Crystal, Symmetry, Case, Theory, Remark, Cell volume per atom [Å3/atom], lab value
La3OY, No. 221, at 0.5 GPa, optB88-vdW, -, 28.1, -
At4Ca4Cl3F, No. 121, -, rVV10, -, 30.2, -
AlB2-type B2V, No. 191, +3% uniaxial strain along [0001], DFT (LDA), -, 7.6, unstrained B2V (P6/mmm): volume 7.82 Å³/atom (diffraction)
VSi2, Fddd, -0.5% biaxial strain in the (100) plane, DFT-PBEsol, -, 12.3, unstrained VSi2 (P6422): volume 12.82 Å³/atom (diffraction)
HfTeSe, C2/m, at 4 GPa, r2SCAN+D3(BJ), -, 25.5, -
Cd4Se5Sn, No. 44, -, DFT-PBEsol, -, 29.7, -
Ag3La4Zn, No. 123, at 4 GPa, DFT-HSE06, -, 26.1, -
AlRu5, No. 187, -, MACE-MPA-0 (machine-learned potential), -, 13.9, -
Nb6Ti2Zr, No. 69, -, PET-OMat-S (machine-learned potential), -, 18.6, -
AgPtSb, No. 216, -, rSCAN, -, 21.0, -
AlMo3Nb3Pt, No. 25, -, DFT-PBEsol, -, 15.9, -
Br2V, No. 164, -, rVV10, -, 25.8, -
InMg2O6Sb, No. 146, -, DFT (LDA), -, 11.0, -
Al5Co2, No. 12, -, HISS, -, 12.8, Al5Co2 (P63/mmc): volume 13.67 Å³/atom (diffraction)
GeSc2Te4, No. 12, -, DFT-PBEsol, -, 28.6, -
Al3BaZn, No. 119, -, PET-MAD-S 1.6 (machine-learned potential), -, 23.1, -
Al2As2Cs2S, No. 12, at 8 GPa, WC, -, 24.0, -
SSeSi, No. 12, at 2 GPa, PET-OMat-S+D3(BJ) (machine-learned potential), -, 22.9, -
HfNiSi2, No. 31, -, HSE12s, -, 13.9, -
MnTi2V2, No. 139, -, DFT-r2SCAN, -, 14.0, -
CoSi, No. 14, -, optB88-vdW, -, 11.1, -
InAl3P2SbAs, Amm2, at 4.5 GPa, PET-MAD-S 1.6 (machine-learned potential), -, 22.9, -
AlIn3Se6, No. 146, -, DFT-HSE06, -, 24.2, -
AgSnY2, No. 225, -, rev-vdW-DF2, -, 25.2, -
Cr2InN3Y6, No. 12, -, DFT-r2SCAN, not the ground state, 20.6, -
Al8CoNi2Pt, No. 12, -, DFT-HSE06, -, 13.6, -
Te, P3121, -, DFT-r2SCAN, -, 36.2, volume 34.00 Å³/atom (diffraction)
Cd2GeSiN4, I-4, -, DFT-r2SCAN, -, 12.4, -
AgRh4Ti5, No. 123, -, PET-OMat-S (machine-learned potential), -, 15.5, -
Na2YBiTe3Se, Pm, -, DFT-HSE06, -, 30.9, -
NiCu3, C2/m, -, DFT-HSE06, doubtful, 11.8, -
RhTi4Zr, No. 123, -, DFT-r2SCAN, -, 17.3, -